Calculated properties

Formula & Symmetry & Functional & Result & observed \\
\hline
LiCd24Be7Se32 & No. 215 & r2SCAN+rVV10 & volume 25.3 Å³ per atom & - \\
Rh5B2 & No. 15 & r2SCAN meta-GGA & density 10.91 g/cm³; energy above competing phases 36 meV/atom; cohesive energy 5.89 eV/atom; states at Fermi level 0.98 per eV per atom & - \\
skippenite (Bi2TeSe2) & - & HSE06 hybrid DFT & theoretical band gap 1.25 eV & Bi2TeSe2 (alloy, R-3m): band gap = 0.25 eV (ARPES at 10-80 K) \\
IrGa2 & No. 225 & r2SCAN meta-GGA & density 10.85 g/cm³; energy above competing phases 71 meV/atom; cohesive energy 4.70 eV/atom; states at Fermi level 0.41 per eV per atom & - \\